Ba2SrZnS4 [P2/m] by HSE → calculated E_gap 2.56 eV
greenockite (cadmium monosulfide), uniaxial strain ε = -2.25% along [1-100] by OFR2 → calculated E_gap 1.20 eV; vs lab value: unstrained CdS (P63mc): band gap 2.42 eV